DFT results

HSE06+D3(BJ) predicts that Ge1 Se8 Si1 Sn2 (#2) has a mixing energy relative to SnGeSe4 and SnSiSe4 in the C2/m structure of 0.215 meV/atom. hybrid DFT (HSE06) predicts that Al1 Be1 In1 S3 Se1 (#1) has a calculated E_gap of 3.11 eV. DFT (PBEsol) gives Al1 Ga1 La1 (#194) a basal-plane resistivity scaling figure of merit (ρ0λ) of 15.32 10⁻¹⁶ Ω m², a bulk resistivity × MFP, c direction of 23.15 10⁻¹⁶ Ω m², a ν_VRH of 0.201, a vL (polycrystal) of 5.035 km s⁻¹, a transverse elastic wave velocity in the polycrystal of 3.082 km s⁻¹ and a Debye characteristic temperature from elastic data of 352.2 K. DFT (r2SCAN) predicts that TiTa2VC2 (Pm) has an electronic DOS in a window of about ±0.2 eV centered on the Fermi energy of 0.366 states/eV per atom, a direction-averaged ωp of 3.335 eV and a ρ × λ (directional average) of 18.22 10⁻¹⁶ Ω m². hybrid DFT (HSE06) gives Al4 As7 In4 P1 (#160) an average volume per atom of 25.3 Å3/atom. TASK predicts that S2 Se4 Zr3 (#156) has a hole effective mass (harmonic mean over directions) of 0.333 m_e. vdW-DF-cx gives delafossite ScCuO2 (R-3m) (-1.2% uniaxial strain along [0001]) an average volume per atom of 12.7 Å3/atom. In experiments on unstrained ScCuO2 (R-3m), the volume is 12.75 Å³/atom (diffraction). DFT (PBEsol) predicts that Sr4Sb3AsH4 (Cm) has a transverse elastic wave velocity in the polycrystal of 1.912 km s⁻¹ and a Debye characteristic temperature from elastic data of 219.4 K.